Relaxed structures from a DFT study of Re on Ca's site in CaF2 (Fm-3m)

They can include metastable forms and reference structures, such as a clean host or a free molecule. Learned potentials proposed many of the starting structures, and made any amorphous part.

A periodic cell (Ca19F40Re, charge +3, atomic moments summing to 2 μB), relaxed in r2SCAN with forces of up to 0.20 eV/Å left:
60
Lattice="-2.7192 5.4383 8.1575 8.1575 5.4383 2.7192 -8.1575 5.4383 -2.7192" pbc="T T T"
F -6.989 6.605 -1.549
F -4.198 4.068 -1.325
F -4.194 6.811 -1.325
Ca -2.77 2.799 0.019
Ca 0 5.439 0.001
Ca -2.77 8.079 0.021
Ca -5.407 5.439 0.08
F -1.184 9.716 1.156
F 1.148 9.703 1.178
F -6.802 6.819 1.273
F -1.354 4.043 1.406
F 1.406 4.041 1.354
F -4.067 4.101 1.422
F -4.067 6.776 1.423
F -1.353 6.839 1.405
F 1.406 6.836 1.354
F -3.993 9.497 1.356
Ca 2.803 5.439 2.702
Ca -5.437 8.158 2.721
Ca 0.021 2.799 2.772
Ca -2.699 5.439 2.805
Ca 0.023 8.08 2.773
Ca -2.8 10.877 2.754
F 6.994 6.618 3.882
F -1.392 9.505 3.959
F 1.357 9.499 3.995
F -1.393 12.249 3.961
F 1.423 4.101 4.069
F 1.424 6.777 4.069
F 4.169 6.818 4.074
F -6.882 9.498 4.083
F -4.139 9.54 4.091
F -4.141 12.215 4.09
F -1.326 4.066 4.199
F -4.073 6.817 4.166
F -1.324 6.811 4.197
F -9.692 9.713 4.285
Ca 0.081 5.439 5.405
Ca -2.738 8.235 5.386
Ca 2.72 8.158 5.439
Ca -0.017 10.878 5.354
Ca -2.738 13.518 5.386
Ca -5.52 10.876 5.457
F 1.349 9.539 6.738
F 1.35 12.214 6.737
F 1.273 6.817 6.804
F -4.123 9.478 6.804
F -1.364 9.481 6.752
F -4.123 12.274 6.804
F -1.364 12.276 6.753
F 4.084 9.498 6.884
F -3.884 6.605 6.988
F -1.552 6.615 6.994
Ca 0.052 8.235 8.139
Ca 2.69 10.877 8.078
Ca 0.052 13.52 8.139
Re -2.717 5.441 8.157
F 1.48 9.505 9.484
F 1.477 12.25 9.483
F 4.29 9.702 9.701

A periodic cell (Ca19F40Re, charge +1), relaxed in r2SCAN with forces of up to 0.13 eV/Å left:
60
Lattice="-2.7192 5.4383 8.1575 8.1575 5.4383 2.7192 -8.1575 5.4383 -2.7192" pbc="T T T"
F -6.902 6.698 -1.477
F -4.122 4.07 -1.359
F -4.12 6.807 -1.36
Ca -2.717 2.721 -0.008
Ca -5.439 5.441 -0.009
Ca -2.716 8.156 -0.007
F -1.253 9.617 1.245
F 1.257 9.615 1.242
F 1.38 4.06 1.343
F -6.794 6.805 1.305
F 1.38 6.819 1.343
F -4.036 9.511 1.349
F -4.071 4.083 1.362
F -1.356 4.06 1.367
F -4.069 6.794 1.363
F -1.356 6.815 1.366
Ca 0.008 2.722 2.705
Ca -2.72 5.438 2.737
Ca 2.75 5.439 2.705
Ca -5.437 8.157 2.706
Ca 0.005 8.154 2.707
Ca -2.722 10.876 2.707
F 6.904 6.697 3.962
F -1.373 9.507 4.024
F 1.364 9.51 4.023
F -1.373 12.246 4.023
F -1.346 4.069 4.108
F 1.376 4.084 4.058
F -4.083 6.804 4.108
F -1.347 6.806 4.109
F 1.376 6.793 4.058
F 4.122 6.804 4.069
F -6.838 9.51 4.061
F -4.094 9.521 4.073
F -4.095 12.231 4.073
F -9.622 9.615 4.17
Ca 0.003 5.438 5.428
Ca -2.727 8.161 5.427
Ca 2.72 8.157 5.425
Ca -5.466 10.876 5.424
Ca -0.001 10.877 5.395
Ca -2.727 13.591 5.428
F 1.32 6.805 6.781
F -4.1 9.498 6.789
F -1.363 9.497 6.764
F 1.353 9.522 6.768
F 4.075 9.51 6.828
F 1.354 12.229 6.768
F -4.099 12.254 6.789
F -1.363 12.255 6.764
F -3.974 6.698 6.892
F -1.466 6.698 6.888
Re -2.716 5.438 8.141
Ca -0.002 8.159 8.135
Ca -2.718 10.876 8.142
Ca 2.72 10.876 8.143
Ca 0 13.591 8.133
F 1.401 9.506 9.489
F 1.401 12.246 9.489
F 4.184 9.617 9.611

A periodic cell (Ca19F40Re, charge -1, atomic moments summing to 1.9 μB), relaxed in r2SCAN with forces of up to 0.35 eV/Å left:
60
Lattice="-2.7192 5.4383 8.1575 8.1575 5.4383 2.7192 -8.1575 5.4383 -2.7192" pbc="T T T"
F -6.693 6.934 -1.22
Ca -2.802 2.817 -0.006
Ca -5.514 5.439 -0.026
Ca -0.01 5.439 -0.003
Ca -2.801 8.061 -0.007
F 4.033 4.013 1.346
F -1.396 4.117 1.343
F -1.396 6.762 1.343
F 4.033 6.865 1.346
F -1.31 9.318 1.344
F -4.12 4.107 1.382
F 1.35 4.131 1.357
F 1.35 6.747 1.357
F -6.811 6.805 1.433
F -4.119 6.771 1.382
F -4.105 9.456 1.387
F 1.465 9.383 1.498
Ca -2.723 10.877 2.649
Ca 0.064 2.766 2.728
Ca -2.738 5.439 2.735
Ca 2.775 5.439 2.72
Re 6.915 5.439 2.712
Ca 0.064 8.112 2.728
Ca -5.449 8.144 2.759
F -9.395 9.39 3.926
F -1.361 4.086 4.014
F -1.36 6.792 4.015
F -1.334 9.531 4.025
F -1.334 12.223 4.026
F 1.382 4.096 4.097
F -4.087 6.793 4.125
F 1.382 6.782 4.097
F 4.053 6.86 4.107
F 6.847 6.999 4.063
F -6.744 9.521 4.09
F -4.037 9.521 4.057
F -4.038 12.232 4.057
F 1.347 9.511 4.152
Ca -2.65 8.188 5.408
Ca -5.41 10.876 5.418
Ca -2.65 13.566 5.408
Ca -0.022 5.439 5.468
Ca 2.707 8.171 5.478
Ca 0 10.877 5.452
F -1.239 6.924 6.645
F 1.414 6.794 6.81
F -4.035 6.997 6.8
F -4.076 9.544 6.776
F 1.35 9.521 6.835
F 4.071 9.522 6.845
F -6.778 9.563 6.784
F -1.367 9.556 6.791
F -6.779 12.191 6.783
F -4.076 12.21 6.777
F -1.367 12.197 6.79
F 1.35 12.233 6.835
Ca -0.055 8.11 8.151
Ca 2.676 10.877 8.224
Ca -0.054 13.644 8.151
F 4.122 9.319 9.517

A periodic cell (Ca19F40Re, charge -3, atomic moments summing to 1.9 μB), relaxed in r2SCAN with forces of up to 0.11 eV/Å left:
60
Lattice="-2.7192 5.4383 8.1575 8.1575 5.4383 2.7192 -8.1575 5.4383 -2.7192" pbc="T T T"
F -6.632 6.955 -1.225
Ca -2.67 2.699 -0.033
Ca -5.429 5.449 -0.044
Ca -2.708 8.262 0.137
Re -0.909 10.587 0.264
F -1.326 6.659 1.214
F -1.319 4.045 1.32
F -4.024 4.091 1.321
F -4.147 6.75 1.296
F 1.326 6.81 1.314
F -4.33 9.604 1.313
F 1.37 4.138 1.356
F -6.763 6.855 1.429
F 1.61 9.383 1.497
Ca -0.18 8.336 2.505
F -2.572 8.362 2.524
Ca -2.677 10.729 2.624
Ca 0.065 2.743 2.737
Ca -2.687 5.517 2.654
Ca 2.691 5.528 2.684
Ca -5.333 8.174 2.739
F -9.346 9.401 3.888
F -1.378 4.101 3.98
F -4.078 6.721 4.04
F -1.266 6.743 4.028
F -4.024 12.252 4.023
F 1.301 4.121 4.084
F 1.393 6.858 4.067
F 4.091 6.862 4.064
F -6.719 9.565 4.074
F 1.421 9.586 4.125
F -1.29 12.254 4.081
F 6.874 6.881 4.164
F -4.103 9.565 4.161
F -1.239 9.614 4.207
Ca -2.637 8.16 5.317
Ca 0.017 5.476 5.437
Ca 2.756 8.188 5.405
Ca -5.371 10.936 5.449
Ca -2.637 13.584 5.375
Ca 0.082 10.919 5.461
F -4.186 7.031 6.56
F -1.227 6.939 6.656
F -3.995 12.257 6.73
F 1.438 6.827 6.79
F -6.671 9.546 6.767
F 1.408 9.537 6.81
F 4.101 9.523 6.76
F -3.994 9.581 6.791
F -1.29 9.556 6.82
F -1.296 12.217 6.783
F -6.715 12.256 6.772
F 1.415 12.275 6.832
Ca -2.67 10.881 8.106
Ca 0.002 13.659 8.126
Ca 0.007 8.14 8.15
Ca 2.736 10.888 8.211
F 4.15 9.428 9.388
F 1.329 9.527 9.481
F 1.299 12.282 9.494

A periodic cell (Ca19F40Re, charge -3, atomic moments summing to 3.6 μB), relaxed in r2SCAN with forces of up to 0.12 eV/Å left:
60
Lattice="-2.7192 5.4383 8.1575 8.1575 5.4383 2.7192 -8.1575 5.4383 -2.7192" pbc="T T T"
F -6.66 6.934 -1.265
Ca -2.69 2.738 -0.059
Ca -5.44 5.466 -0.042
Ca -2.701 8.279 0.098
Re -0.54 10.432 0.527
F -1.284 6.74 1.207
F -4.037 4.109 1.27
F -1.343 4.145 1.309
F -4.137 6.777 1.278
F 1.344 6.772 1.301
F -4.277 9.628 1.289
F 1.341 4.112 1.365
F 3.986 4.155 1.352
F -6.764 6.877 1.411
F 1.705 9.254 1.608
F -2.533 8.38 2.508
Ca -2.682 5.553 2.633
Ca -2.618 10.729 2.636
Ca 0.025 2.736 2.711
Ca 2.669 5.529 2.685
Ca -5.322 8.207 2.71
Ca -0.122 8.254 2.675
F -9.388 9.437 3.925
F -1.366 4.096 3.988
F 4.06 6.843 4.026
F -4.014 12.265 3.995
F 1.311 4.135 4.078
F -1.302 6.723 4.068
F -4.088 6.775 4.053
F 1.345 6.88 4.062
F 6.722 7.03 4.146
F -6.726 9.555 4.052
F -4.088 9.584 4.142
F -1.308 12.235 4.086
F 1.423 9.602 4.16
F -1.256 9.566 4.278
Ca -2.674 8.136 5.375
Ca 2.772 8.193 5.391
Ca -5.365 10.947 5.422
Ca -2.677 13.609 5.377
Ca 0.004 5.469 5.454
Ca 0.071 10.925 5.457
F 4.129 9.58 6.634
F -4.146 6.916 6.664
F -1.227 6.933 6.695
F -6.667 9.589 6.725
F -3.969 12.174 6.723
F 1.444 6.823 6.775
F -3.992 9.526 6.771
F 1.414 9.529 6.814
F -1.278 9.569 6.847
F -1.293 12.244 6.774
F -6.705 12.294 6.773
F 1.417 12.285 6.803
Ca -2.672 10.878 8.105
Ca 0.013 13.645 8.116
Ca 0.02 8.159 8.158
Ca 2.743 10.892 8.176
F 3.832 9.231 9.15
F 1.325 12.294 9.481

A periodic cell (Ca19F40Re, charge +5), relaxed in r2SCAN with forces of up to 0.17 eV/Å left:
60
Lattice="-2.7192 5.4383 8.1575 8.1575 5.4383 2.7192 -8.1575 5.4383 -2.7192" pbc="T T T"
F -4.323 4.057 -1.302
F -4.346 6.81 -1.295
Ca -2.827 2.895 0.023
Ca -0.008 5.439 -0.002
Ca -2.845 7.979 0.048
Re -0.041 10.861 0.003
Ca -5.313 5.435 0.249
F 0.688 1.569 0.854
F -0.879 9.371 0.924
F -6.819 6.825 1.181
F 1.423 6.904 1.341
F -3.915 9.499 1.333
F 1.202 10.292 1.292
F -1.349 3.981 1.434
F 1.444 4.108 1.358
F -4.038 4.107 1.523
F -4.048 6.774 1.533
F -1.366 6.77 1.457
Ca 2.882 5.461 2.669
Ca -5.448 8.161 2.715
Ca 0.013 7.973 2.832
Ca -2.973 10.888 2.83
Ca 0.048 2.92 2.852
Ca -2.68 5.424 2.898
F 6.725 6.11 3.796
F -1.433 9.516 3.818
F -1.417 12.257 3.818
F 1.337 9.475 3.922
F 1.507 6.777 4.037
F 1.533 4.119 4.05
F 4.201 6.854 4.062
F -6.984 9.497 4.1
F -4.269 9.56 4.098
F -4.241 12.212 4.119
F -4.072 6.829 4.238
F -1.3 4.072 4.348
F -1.314 6.822 4.336
Ca 0.243 5.448 5.318
Ca -2.785 8.362 5.298
Ca -0.049 10.861 5.261
Ca -2.745 13.407 5.328
Ca 2.713 8.163 5.443
Ca -5.621 10.898 5.482
F 1.308 9.547 6.642
F 1.322 12.209 6.619
F -1.386 9.412 6.721
F -1.364 12.199 6.695
F 1.206 6.851 6.815
F -4.182 9.54 6.796
F -4.158 12.334 6.815
F -1.357 5.969 7.039
F 4.093 9.479 6.966
F -3.471 6.926 7.17
F -1.968 14.7 7.4
Ca 2.589 10.879 7.913
Ca 0.09 8.334 8.134
Ca 0.113 13.411 8.099
F 1.573 9.499 9.455
F 1.61 12.249 9.451
F 4.141 10.191 9.647

A periodic cell (Ca19F40Re, charge -2, atomic moments summing to 2.8 μB), relaxed in r2SCAN with forces of up to 0.29 eV/Å left:
60
Lattice="-2.7192 5.4383 8.1575 8.1575 5.4383 2.7192 -8.1575 5.4383 -2.7192" pbc="T T T"
F -6.625 6.963 -1.22
Ca -2.702 2.742 -0.043
Ca -5.448 5.446 -0.036
Ca -2.748 8.21 0.14
Re -0.864 10.657 0.179
F -1.32 6.654 1.22
F -1.322 4.006 1.317
F -4.034 4.097 1.337
F 1.392 4.152 1.348
F -4.149 6.759 1.31
F 1.322 6.819 1.312
F -4.308 9.599 1.308
F -6.776 6.853 1.43
F 1.522 9.406 1.486
F -2.494 8.407 2.461
Ca -0.12 8.237 2.606
Ca 0.083 2.769 2.739
Ca -2.691 5.498 2.668
Ca 2.699 5.528 2.68
Ca -5.372 8.18 2.745
Ca -2.719 10.722 2.659
F -9.349 9.392 3.885
F -1.372 4.106 3.978
F -4.071 6.742 4.033
F -1.278 6.749 4.043
F 1.386 6.869 4.048
F -4.022 12.222 4.014
F -1.305 12.245 4.034
F 1.315 4.136 4.093
F 6.989 6.797 4.148
F 4.136 6.854 4.072
F -6.721 9.569 4.088
F -4.092 9.556 4.147
F 1.408 9.568 4.118
F -1.237 9.619 4.172
Ca -2.642 8.164 5.342
Ca -2.628 13.568 5.348
Ca 2.754 8.184 5.411
Ca 0.016 5.477 5.455
Ca -5.385 10.94 5.451
Ca 0.071 10.918 5.457
F -4.209 7.029 6.572
F -1.256 6.916 6.687
F -4.019 12.304 6.74
F 1.435 6.835 6.79
F -1.309 9.541 6.8
F 1.395 9.543 6.802
F 4.087 9.513 6.79
F -6.719 9.552 6.78
F -4.025 9.593 6.783
F -1.312 12.214 6.771
F -6.714 12.258 6.795
F 1.404 12.279 6.835
Ca 0.011 8.144 8.148
Ca -2.671 10.872 8.096
Ca -0.012 13.664 8.136
Ca 2.719 10.897 8.168
F 4.257 9.475 9.424
F 1.385 9.52 9.485
F 1.302 12.282 9.496

A periodic cell (Ca19F40Re, atomic moments summing to 2.9 μB), relaxed in r2SCAN with forces of up to 0.13 eV/Å left:
60
Lattice="-2.7192 5.4383 8.1575 8.1575 5.4383 2.7192 -8.1575 5.4383 -2.7192" pbc="T T T"
F -4.079 4.11 -1.357
F -4.079 6.767 -1.358
F -6.739 6.91 -1.246
Ca -2.813 2.816 -0.003
Ca -5.525 5.439 -0.026
Ca -2.813 8.062 -0.003
F -1.38 4.069 1.342
F -1.381 6.81 1.342
F -4.115 4.098 1.38
F 1.372 4.127 1.355
F -6.818 6.807 1.419
F -4.114 6.78 1.38
F 1.372 6.751 1.356
F -4.05 9.484 1.389
F -1.285 9.464 1.386
F 1.419 9.406 1.473
Ca 0.082 2.777 2.745
Ca -2.731 5.439 2.727
Ca 2.774 5.439 2.713
Re 7.131 5.439 2.717
Ca 0.082 8.101 2.745
Ca -5.456 8.155 2.745
Ca -2.796 10.877 2.775
F -1.354 4.087 4.02
F -1.354 6.79 4.021
F -9.439 9.416 3.951
F -1.357 9.525 4.021
F -1.357 12.229 4.021
F 1.403 4.101 4.094
F -4.098 6.796 4.114
F 1.403 6.776 4.094
F 4.108 6.832 4.109
F 6.872 6.852 4.105
F -6.76 9.519 4.095
F -4.07 9.516 4.092
F 1.339 9.509 4.139
F -4.07 12.237 4.092
Ca -2.645 8.179 5.4
Ca -5.448 10.877 5.446
Ca -0.019 10.877 5.434
Ca -2.645 13.575 5.4
Ca -0.02 5.439 5.479
Ca 2.701 8.161 5.465
F -1.281 6.9 6.67
F -4.011 6.843 6.763
F 1.398 6.797 6.814
F -4.087 9.495 6.792
F 1.322 9.512 6.803
F 4.06 9.519 6.834
F -1.38 9.551 6.784
F -1.381 12.203 6.783
F 1.323 12.242 6.804
F -4.087 12.258 6.792
Ca -0.062 8.104 8.149
Ca 2.615 10.877 8.088
Ca -0.062 13.65 8.15
Ca -2.721 10.877 8.153
F 1.376 9.48 9.494
F 4.145 9.472 9.482
F 1.376 12.274 9.494

A periodic cell (Ca19F40Re, charge +2, atomic moments summing to 1 μB), relaxed in r2SCAN with forces of up to 0.16 eV/Å left:
60
Lattice="-2.7192 5.4383 8.1575 8.1575 5.4383 2.7192 -8.1575 5.4383 -2.7192" pbc="T T T"
F -6.935 6.64 -1.522
F -4.154 4.069 -1.337
F -4.154 6.809 -1.337
Re 0.001 0.001 0.001
Ca -2.742 2.759 0.017
Ca -5.42 5.44 0.044
Ca 0.001 5.439 0.001
Ca -2.742 8.119 0.017
F -1.224 9.678 1.195
F 1.221 9.676 1.197
F -6.798 6.81 1.295
F -1.352 4.048 1.394
F 1.394 4.047 1.352
F -4.069 4.091 1.397
F -4.068 6.787 1.398
F -1.352 6.83 1.394
F 1.394 6.831 1.353
F -4.017 9.507 1.36
Ca 0.016 2.746 2.731
Ca 2.766 5.44 2.711
Ca 0.016 8.132 2.732
Ca -5.438 8.157 2.72
Ca -2.761 10.878 2.741
Ca -2.708 5.439 2.772
F 6.934 6.639 3.914
F -1.385 9.504 4.004
F 1.36 9.507 4.015
F -1.385 12.252 4.004
F 1.394 4.087 4.066
F -4.077 6.81 4.144
F 1.394 6.791 4.066
F 4.141 6.81 4.08
F -6.858 9.507 4.079
F -4.111 9.525 4.093
F -4.112 12.23 4.093
F -1.332 4.065 4.155
F -1.332 6.812 4.155
F -9.65 9.678 4.245
Ca 0.044 5.439 5.417
Ca -2.732 8.184 5.427
Ca 2.72 8.159 5.439
Ca -5.483 10.877 5.448
Ca -0.009 10.878 5.387
Ca -2.733 13.571 5.428
F 1.3 6.809 6.799
F -4.111 9.485 6.806
F -1.365 9.487 6.765
F 1.351 9.529 6.761
F 1.352 12.225 6.762
F -4.111 12.269 6.807
F -1.365 12.269 6.765
F 4.081 9.507 6.863
F -3.939 6.64 6.962
F -1.494 6.64 6.964
Ca 0.024 8.197 8.142
Ca 2.702 10.877 8.114
Ca 0.025 13.558 8.142
F 1.437 9.507 9.496
F 1.437 12.247 9.495
F 4.219 9.676 9.681

A periodic cell (Ca19F40Re, charge +4, atomic moments summing to 1 μB), relaxed in r2SCAN with forces of up to 0.11 eV/Å left:
60
Lattice="-2.7192 5.4383 8.1575 8.1575 5.4383 2.7192 -8.1575 5.4383 -2.7192" pbc="T T T"
F -6.738 6.172 -1.607
F -4.292 4.07 -1.307
F -4.204 6.832 -1.294
Ca -2.804 2.841 0.03
Ca 0.001 5.44 0.001
Ca -2.772 8.045 0.032
Ca -5.318 5.452 0.188
F -1.537 10.204 0.946
F -0.762 1.533 0.984
F 0.658 9.396 1.047
F -6.807 6.832 1.217
F 1.422 3.981 1.346
F -1.359 4.112 1.45
F 1.427 6.779 1.359
F -1.343 6.899 1.44
F -4.012 9.455 1.356
F -4.041 4.09 1.489
F -4.028 6.771 1.489
Ca 2.859 5.42 2.677
Ca -5.437 8.147 2.721
Ca 0.02 2.884 2.827
Ca -2.913 10.853 2.789
Ca -2.689 5.448 2.867
Ca 0.055 7.969 2.858
F -1.391 9.491 3.848
F -1.413 12.228 3.847
F 1.367 9.491 3.938
F 1.469 4.105 4.052
F 1.512 6.751 4.079
F 4.235 6.811 4.055
F -6.864 9.455 4.083
F -4.185 9.543 4.108
F -4.228 12.19 4.08
F -4.067 6.831 4.222
F -1.327 4.053 4.31
F -1.303 6.79 4.314
F -9.337 10.206 4.494
Ca -2.737 8.321 5.333
Ca -0.027 10.886 5.292
Ca -2.773 13.408 5.301
Ca 0.196 5.415 5.37
Ca 2.72 8.16 5.439
Ca -5.576 10.858 5.481
F 1.324 9.528 6.669
F -1.357 9.551 6.709
F 1.311 12.209 6.671
F -1.375 12.337 6.718
F 1.206 6.811 6.823
F -4.139 9.419 6.812
F -4.144 12.217 6.8
F 4.073 9.491 6.94
F -4.138 6.174 7.048
F -3.376 14.836 7.11
F -1.955 6.974 7.179
Ca 2.601 10.889 7.972
Ca 0.087 8.278 8.127
Ca 0.054 13.483 8.125
Re -2.718 5.466 8.156
F 1.575 9.508 9.466
F 1.486 12.271 9.451

A periodic cell (Ca19F40Re, charge -5, atomic moments summing to 2.2 μB), relaxed in r2SCAN:
60
Lattice="-2.7192 5.4383 8.1575 8.1575 5.4383 2.7192 -8.1575 5.4383 -2.7192" pbc="T T T"
F -4.037 4.056 -1.338
Ca -5.558 5.607 -0.219
F -5.651 7.984 -0.163
Ca -2.766 2.667 0.014
Ca -0.078 5.466 0.014
Ca -2.797 8.179 -0.018
F -4.169 3.99 1.342
F -1.482 4.133 1.252
F -1.432 6.781 1.348
F 1.17 4.246 1.391
F -4.058 6.699 1.364
F 1.249 6.783 1.356
F 3.908 6.79 1.413
F -4.123 9.513 1.402
F -6.915 6.669 1.505
F -1.512 9.375 1.482
F 1.41 9.29 1.564
Ca 0.116 2.592 2.577
Ca -5.505 8.091 2.638
Ca -2.791 5.336 2.678
Ca 2.616 5.294 2.73
Ca -2.74 10.819 2.744
Ca -0.091 8.131 2.827
F -9.38 9.287 3.833
F -1.447 3.925 3.894
F -1.502 6.621 4.012
F -4.162 6.697 3.987
F 1.338 6.722 3.982
F -4.113 9.426 4.045
F 3.932 6.713 4.088
F -6.742 9.423 4.129
F -1.48 9.499 4.121
F 1.333 9.545 4.082
F -4.024 12.19 4.066
F 1.226 4.11 4.229
F -1.359 12.109 4.176
F 6.484 6.957 4.318
Ca 2.565 8.124 5.399
Ca -5.385 10.766 5.427
Ca -2.71 13.566 5.391
Ca -0.046 10.726 5.513
Ca -0.077 5.586 5.645
F -0.157 7.951 5.64
Ca -2.529 7.993 5.726
F -4.378 6.939 6.617
F 4.032 9.44 6.737
F -6.575 12.178 6.736
F 1.603 6.661 6.804
F -4.057 9.518 6.78
F -4.032 12.197 6.769
F -1.381 12.206 6.842
F 1.428 9.539 6.858
F -1.408 9.655 6.942
F 1.303 12.205 6.859
Re -2.024 6.02 8.18
Ca -0.124 8.004 8.201
Ca 2.716 10.855 8.164
Ca -0.074 13.646 8.185
F 3.962 9.361 9.38
F 1.366 9.611 9.511

A periodic cell (Ca19F40Re, charge -4, atomic moments summing to 2.8 μB), relaxed in r2SCAN with forces of up to 0.19 eV/Å left:
60
Lattice="-2.7192 5.4383 8.1575 8.1575 5.4383 2.7192 -8.1575 5.4383 -2.7192" pbc="T T T"
F -5.844 7.773 -0.4
Ca -5.51 5.538 -0.153
Ca -2.76 2.671 0.012
Ca -0.07 5.465 0.024
Ca -2.756 8.176 -0.027
F -4.19 4.033 1.317
F -1.484 4.107 1.301
F -1.434 6.778 1.338
F 4.056 4.131 1.365
F 1.15 4.27 1.42
F -4.078 6.745 1.352
F 1.26 6.806 1.359
F 3.922 6.766 1.42
F -4.148 9.497 1.382
F -6.891 6.653 1.518
F -1.494 9.392 1.467
F 1.43 9.319 1.559
Ca 0.058 2.647 2.63
Ca 2.607 5.332 2.724
Ca -2.793 5.369 2.675
Ca -5.496 8.08 2.682
Ca -2.727 10.818 2.723
Ca -0.082 8.142 2.805
F -9.376 9.296 3.886
F -1.407 4.017 3.965
F -4.16 6.69 4.001
F -1.512 6.675 3.983
F 1.316 6.717 4.01
F 3.941 6.734 4.092
F -6.734 9.432 4.117
F -4.073 9.404 4.072
F -1.452 9.523 4.128
F 1.314 9.506 4.113
F -4.005 12.177 4.07
F -1.336 12.173 4.146
F 1.262 4.062 4.199
F 6.523 6.929 4.278
Ca 2.583 8.108 5.417
Ca -5.378 10.778 5.433
Ca -2.703 13.587 5.413
Ca -0.052 10.749 5.517
Ca -0.06 5.529 5.58
Ca -2.585 8.046 5.654
F -0.281 7.829 5.778
F -4.377 6.963 6.606
F 4.047 9.428 6.723
F 1.597 6.656 6.815
F -6.756 9.478 6.806
F -4.064 9.536 6.807
F -6.566 12.156 6.751
F -4.02 12.217 6.77
F -1.378 12.205 6.83
F 1.424 9.527 6.855
F 1.304 12.201 6.877
F -1.405 9.663 6.952
Re -2.073 6.009 8.104
Ca -0.029 8.081 8.165
Ca 2.713 10.85 8.182
Ca -0.062 13.626 8.192
F 3.979 9.399 9.391

A periodic cell (Ca19F40Re, atomic moments summing to 2.8 μB), relaxed in r2SCAN with forces of up to 0.18 eV/Å left:
60
Lattice="-2.7192 5.4383 8.1575 8.1575 5.4383 2.7192 -8.1575 5.4383 -2.7192" pbc="T T T"
Re -8.124 5.431 -2.694
F -4.098 4.063 -1.334
F -6.604 6.991 -1.203
Ca -2.694 2.704 0.022
Ca 0.029 5.429 0.018
Ca -5.408 5.47 0.022
Ca -2.726 8.106 0.02
F -4.043 4.074 1.349
F 1.267 9.655 1.298
F -1.341 3.986 1.402
F 4.063 4.098 1.388
F 1.363 4.165 1.393
F -1.319 6.71 1.358
F -6.772 6.792 1.436
F -4.061 6.783 1.415
F 1.41 6.881 1.375
F -4.109 9.518 1.378
F -1.497 9.324 1.508
Ca -2.684 5.417 2.74
Ca 2.75 5.447 2.742
Ca 0.008 8.156 2.742
Ca -2.691 10.833 2.741
Ca 0.059 2.731 2.772
Ca -5.414 8.15 2.756
F 6.956 6.654 4.014
F -1.336 6.791 4.047
F -1.334 12.226 4.045
F 1.386 4.089 4.114
F -4.052 6.792 4.149
F 1.399 6.802 4.093
F 4.165 6.794 4.101
F -6.816 9.514 4.094
F -4.056 9.505 4.103
F 1.398 9.514 4.05
F -4.041 12.216 4.086
F -1.325 4.076 4.155
F -1.318 9.516 4.151
F -9.609 9.65 4.187
Ca 2.76 8.151 5.438
Ca -2.715 13.574 5.426
Ca 0.034 5.469 5.453
Ca -2.665 8.152 5.455
Ca -5.408 10.857 5.461
Ca 0.031 10.889 5.459
F -1.16 6.979 6.688
F 1.455 6.787 6.817
F -4.066 9.421 6.82
F 1.407 9.52 6.784
F 4.114 9.509 6.76
F -1.331 9.595 6.84
F -4.017 12.141 6.803
F -6.719 12.208 6.806
F 1.384 12.233 6.85
F -1.317 12.32 6.798
F -3.92 6.648 6.904
Ca 0.067 8.19 8.177
Ca 2.754 10.84 8.171
Ca 0.039 13.606 8.174
F 3.945 9.315 9.4
F 1.442 12.239 9.533

A periodic cell (Ca19F40Re, charge -2, atomic moments summing to 2.8 μB), relaxed in r2SCAN with forces of up to 0.11 eV/Å left:
60
Lattice="-2.7192 5.4383 8.1575 8.1575 5.4383 2.7192 -8.1575 5.4383 -2.7192" pbc="T T T"
F -6.631 6.942 -1.195
Ca -2.709 2.741 -0.064
Ca -5.39 5.499 0.023
Ca 0.007 5.49 0.024
Ca -2.652 8.211 -0.039
F -0.153 8.582 0.185
Re -0.637 10.464 0.658
F -4.059 4.091 1.308
F -1.364 4.084 1.347
F 1.328 4.116 1.381
F 3.985 4.115 1.395
F 1.369 6.724 1.397
F -6.789 6.826 1.442
F -4.065 6.839 1.357
F -1.414 6.797 1.413
F 4.014 6.84 1.368
F -4.101 9.508 1.418
F 1.729 9.342 1.666
Ca 0.051 2.743 2.737
Ca -2.704 5.451 2.703
Ca 2.737 5.458 2.746
Ca -5.429 8.174 2.749
Ca 0.052 8.204 2.691
Ca -2.696 10.847 2.747
F -9.326 9.459 3.893
F -1.343 4.103 4.02
F -4.065 6.804 4.033
F 6.918 6.903 3.978
F 1.374 4.106 4.097
F -1.336 6.803 4.056
F 1.409 6.837 4.097
F 4.143 6.82 4.098
F -4.037 9.509 4.106
F -1.369 9.486 4.143
F -6.721 9.553 4.08
F -4.035 12.264 4.078
F -1.345 12.258 4.054
F 1.377 9.558 4.194
Ca 2.757 8.185 5.446
Ca -5.376 10.899 5.431
Ca -0.008 10.877 5.447
Ca 0.015 5.488 5.452
Ca -2.686 8.116 5.495
Ca -2.687 13.638 5.489
F -4.212 6.908 6.657
F -1.235 6.902 6.731
F -6.665 9.567 6.749
F 4.107 9.559 6.676
F 1.432 6.822 6.803
F -4.004 9.536 6.814
F 1.366 9.53 6.827
F -1.338 9.557 6.843
F -4.046 12.162 6.784
F -1.333 12.205 6.781
F -6.718 12.26 6.781
F 1.347 12.271 6.815
Ca -0.068 13.65 8.149
Ca -0.005 8.15 8.177
Ca 2.683 10.92 8.153
F 3.802 9.327 9.154
